Computed values

Task: estimate the PBEsol result for Cu2CaSnSe4 (I-42m, no. 121).
Answer: theoretical smallest direct gap 0.306 eV

Q: What does PBE give for PdCo5 (P-6m2, no. 187) (-2.4% isotropic strain within the (11-20) plane)?
A: The unit cell dimension a is 2.540 Å, the lattice constant c is 12.01 Å, the ρ is 9.701 g cm⁻³, the avg. NN distance rNN is 2.433 Å, the shortest Pd–X distance (X in the first shell) is 2.540 Å and the maximum distance from Pd to its first-shell neighbors is 2.632 Å.

Task: estimate the PBEsol result for LiAgS2 (Pnnm).
Answer: average volume per atom 18 A^3/atom

Q: What does PBE give for Al4GeO8 (C2/m, no. 12)?
A: The harmonic average of the effective mass of holes over crystal directions is 4.812 m0.

Q: What does EAM (force field) give for 2H-Ag (+1% [0001] uniaxial strain, lateral dimensions fixed) (remark: without LO-TO splitting)?
A: The highest phonon wavenumber at q = 0 (without LO–TO splitting) is 158 1/cm.

Q: What does SevenNet-l3i5 (machine-learned potential) give for RuWCN (Pmm2, no. 25) (remark: without LO-TO splitting)?
A: The highest phonon wavenumber at q = 0 (without LO–TO splitting) is 656 1/cm.

Task: estimate the PBE result for ZrTiC2 (P4/mmm, no. 123).
Answer: formation energy per atom -0.8 eV per atom

Task: estimate the r2SCAN result for WGeSi (Cmmm, no. 65) (-2.4% isotropic strain within the (001) plane).
Answer: N(E) within ~0.2 eV of EF 0.104 states/eV per atom

Q: What does PBE give for marcasite-type RuAs2?
A: The unit cell dimension a is 5.493 Å, the length of lattice vector b is 6.248 Å, the lattice constant c is 3.013 Å, the ρ is 8.059 g cm⁻³ and the avg. NN distance rNN is 2.468 Å.
In the lab, RuAs2 (Pnnm) shows a = 5.428, b = 6.183, c = 2.969 Å (diffraction, on the paper's own axes) and a density of 8.364 g/cm³ (loellingite, 298 K).

Q: What does PBEsol give for CrFeIr4Ge2 (R-3m, no. 166)?
A: The net spin moment is 0.9 μB per atom.

Task: estimate the r2SCAN+D3(BJ) result for a two-dimensional crystal of Ga6Te3Se2S.
Answer: theoretical Eg 1.8 eV

Q: What does PBE give for SrAl2TiO6 (Imm2, no. 44) (-3% isotropic strain within the (010) plane)?
A: The average volume per atom is 10 A^3/atom.